First-principles data

PBEsol predicts that the Ba-Au compound BaAu5 in P6/mmm has a volume per atom of 21 Å3/atom. When it is measured, the volume is 21.23 Å³/atom (diffraction).

PBE predicts that K2Te in Fm-3m has a volume per atom of 47 Å3/atom. Experiment gives it a volume of 45.15 Å³/atom (diffraction).

PET-OMAD-S (machine-learned potential) gives LiIO3 in P63 a volume per atom of 13 Å3/atom. In the lab, it shows a volume of 13.44 Å³/atom (diffraction).

PET-MAD-S 1.6 (machine-learned potential) predicts that half-Heusler YNiSb (pressure: 1 GPa) has a volume per atom of 21 Å3/atom. In experiments on YNiSb (F-43m) at ambient pressure, the volume is 20.96 Å³/atom (diffraction).

PET-OMat-S (machine-learned potential) predicts that rock-salt LiCl in Fm-3m has a volume per atom of 17 Å3/atom. Experimentally, it has a volume of 17.00 Å³/atom (diffraction).

r²SCAN gives the zirconium indium nitride ZrInN2 in P4/nmm (periodic 2/2 multilayer) a volume per atom of 12 Å3/atom.

PBEsol predicts that WC-type NbN in P-6m2 has a volume per atom of 11 Å3/atom. As measured, it has a volume of 10.44 Å³/atom (diffraction).

r²SCAN+D3(BJ) gives NbAl2 in P6/mmm a volume per atom of 16 Å3/atom.

PBE gives LiBC in P63/mmc a volume per atom of 8 Å3/atom.

MACE-MPA-0 (machine-learned potential) gives the Ta-Pt-Al compound TaPt2Al in P4/mmm a volume per atom of 15 Å3/atom.

PBE predicts that zincblende ZnSe (-1.5% (001) biaxial strain) has a volume per atom of 23 Å3/atom. Experiment gives unstrained ZnSe (F-43m) a volume of 22.55 Å³/atom (diffraction).

r²SCAN+rVV10 predicts that rock-salt InSb in Fm-3m has a volume per atom of 28 Å3/atom. When InSb (F-43m) is measured, the volume is 33.85 Å³/atom (diffraction).

MEAM (force field) gives Pt in Fm-3m (+3% uniaxial strain along [110]) a volume per atom of 15 Å3/atom. In the lab, unstrained Pt (Fm-3m) shows a volume of 15.09 Å³/atom (diffraction).

PBEsol predicts that the calcium aluminum silicide CaAl2Si2 in P-3m1 has a volume per atom of 21 Å3/atom. Experimentally, it has a volume of 21.11 Å³/atom (diffraction).

PBE+D3(BJ) predicts that InGaNSb in R3m has a volume per atom of 22 Å3/atom.

LDA predicts that boron subarsenide (B6As) has a volume per atom of 9 Å3/atom.

PBEsol predicts that LiPt5 in P6/mmm has a volume per atom of 17 Å3/atom.

PBEsol predicts that Ti2CGe MAX phase has a volume per atom of 13 Å3/atom.

PBEsol gives the Ta-Ru-Cu compound Ta2RuCu in I4/mmm a volume per atom of 15 Å3/atom.

MEAM (force field) predicts that rocksalt NbC in Fm-3m (pressure: 10 GPa) has a volume per atom of 12 Å3/atom. Experimentally, NbC (Fm-3m) at ambient pressure has a volume of 11.16 Å³/atom (diffraction).

PET-OMat-S (machine-learned potential) predicts that T2-MgAl2C2 in P-3m1 (-1.6% biaxial strain in the (11-20) plane) has a volume per atom of 11 Å3/atom. When unstrained MgAl2C2 (P-3m1) is measured, the volume is 11.49 Å³/atom (298 K, diffraction).

WC gives zincblende CdTe in F-43m a volume per atom of 34 Å3/atom. Measurements on it find a volume of 34.01 Å³/atom (diffraction).

GFN1-xTB (tight binding) predicts that α-Sn in Fd-3m has a volume per atom of 34 Å3/atom. As measured, it has a volume of 34.19 Å³/atom (diffraction).

PET-OMAD-S (machine-learned potential) gives Ir3Pd in Pm-3m a volume per atom of 14 Å3/atom.

r²SCAN predicts that the calcium bromide CaBr2 in Fm-3m has a volume per atom of 30 Å3/atom. As measured, CaBr2 (Pnnm) has a volume of 32.74 Å³/atom (diffraction).

AM05 predicts that MoP in P-6m2 (+0.8% uniaxial strain along [0001]) has a volume per atom of 14 Å3/atom. As measured, unstrained MoP (P-6m2) has a volume of 14.35 Å³/atom (diffraction).

PBEsol predicts that the lanthanum ruthenium silicide LaRuSi3 in I4mm has a volume per atom of 18 Å3/atom.

PBE predicts that L12 NbIr3 has a volume per atom of 15 Å3/atom. Experiment gives NbIr3 (Pm-3m) a volume of 14.75 Å³/atom (diffraction).

PBE predicts that PtCu3 in Pm-3m (at 3 GPa) has a volume per atom of 13 Å3/atom.

PET-MAD-S 1.6 (machine-learned potential) predicts that ordered Nb0.25Ta0.75 in P4/mmm has a volume per atom of 18 Å3/atom.

EAM (force field) predicts that B2 CoAl in Pm-3m (+1.6% biaxial strain in the (001) plane) has a volume per atom of 13 Å3/atom.

PET-OMAD-S (machine-learned potential) gives w-InN (pressure: 1.5 GPa) a volume per atom of 15 Å3/atom. Experimentally, InN (P63mc) at ambient pressure has a volume of 15.39 Å³/atom (diffraction).